Within r2SCAN, WBa3S6 (Fm-3m, No. 225) (at 3 GPa) is found to have a volume of 27.6 Å^3/atom.

Experiment gives NbSn2 (Fddd) a volume of 22.19 Å³/atom (diffraction). Within PET-MAD-S 1.6 (machine-learned potential), NbSn2 (Fddd) is found to have a volume of 22.4 Å^3/atom.

Within r2SCAN, Ti3V2N5 (R-3m) (at 5 GPa) is found to have a volume of 9.0 Å^3/atom.

HfSi2O6 (C222, No. 21) was studied in PBEsol, where its volume equals 17.0 Å^3/atom.

Y2GeMoS8 (I-4m2, No. 119) (-1% equibiaxial strain in (001)) was studied in PET-OMat-S (machine-learned potential), where its volume equals 24.9 Å^3/atom.

Within PBEsol, BiSi3 (Im-3m, No. 229) (+2% equibiaxial strain in (001)) is found to have a volume of 21.2 Å^3/atom.

In the lab, Li2MgPb (Fm-3m) shows a volume of 19.49 Å³/atom (diffraction). Within PBE, Li2MgPb (P63/mmc) is found to have a volume of 22.8 Å^3/atom.

Within PBEsol, HfFe2CaO6 (R32, No. 155) is found to have a volume of 10.2 Å^3/atom.

cubic double perovskite OsMgBa2O6 (at 3 GPa) was studied in PBEsol, where its volume equals 12.6 Å^3/atom.

K2NaCl3 (P-3m1) (+1.5% biaxial strain in the (0001) plane) was studied in MACE-MPA-0 (machine-learned potential), where its volume equals 29.8 Å^3/atom.

Within MACE-MPA-0 (machine-learned potential), Mo2AlC MAX phase (P63/mmc) is found to have a volume of 13.3 Å^3/atom.

ordered Hf0.75Zr0.25Se2 (Amm2, No. 38) (-1.5% equibiaxial strain in (001)) was studied in PBEsol, where its volume equals 22.6 Å^3/atom.

Mo3W3Ta (Cm, No. 8) (-0.5% equibiaxial strain in (001)) was studied in SevenNet-0 (machine-learned potential), where its volume equals 16.3 Å^3/atom.

Within AM05, ordered Zr0.5Hf0.5O2 (P-4m2, No. 115) (-1% equibiaxial strain in (001)) is found to have a volume of 10.9 Å^3/atom.

Within PET-OMAD-S (machine-learned potential), Ga3AsSb2 (Imm2) (-0.8% uniaxial strain along [100]) is found to have a volume of 26.4 Å^3/atom.

In experiments on unstrained PtHfSi (Pnma), the volume is 15.91 Å³/atom (diffraction). PtHfSi (Pnma, No. 62) (+0.5% equibiaxial strain in (001)) was studied in r2SCAN, where its volume equals 16.1 Å^3/atom.

Within PET-OMat-S (machine-learned potential), Pt3PdGeSi3 (Pm) (+4.5% biaxial strain in the (100) plane) is found to have a volume of 16.3 Å^3/atom.

Within rev-vdW-DF2, CaInNH2 (P-6m2) (at 3 GPa) is found to have a volume of 17.4 Å^3/atom.

ordered AgAsS1.5Te1.5 (Cm, No. 8) (+1% equibiaxial strain in (001)) was studied in PBE, where its volume equals 31.1 Å^3/atom.

PdCo3Si8 (C2/m, No. 12) was studied in PET-OMat-S (machine-learned potential), where its volume equals 13.6 Å^3/atom.

Experimentally, unstrained NbS2Cl2 (C2/m) has a volume of 21.90 Å³/atom (diffraction). Within MACE-MPA-0+D3(BJ) (machine-learned potential), NbS2Cl2 (C2/m, No. 12) (ε_[100] = -2.4%, uniaxial) is found to have a volume of 21.5 Å^3/atom.

Ni2CoIrSi4 (Pm, No. 6) was studied in PET-MAD-S 1.6 (machine-learned potential), where its volume equals 12.5 Å^3/atom.

Ga5In5NiLa2 (I-4m2, No. 119) (-0.8% equibiaxial strain in (001)) was studied in SevenNet-0 (machine-learned potential), where its volume equals 23.6 Å^3/atom.

Measurements on unstrained RbNbO3 (Amm2) find a volume of 13.63 Å³/atom (300 K, diffraction). perovskite-type RbNbO3 (Amm2) (-1.2% uniaxial strain along [001]) was studied in PBEsol, where its volume equals 13.3 Å^3/atom.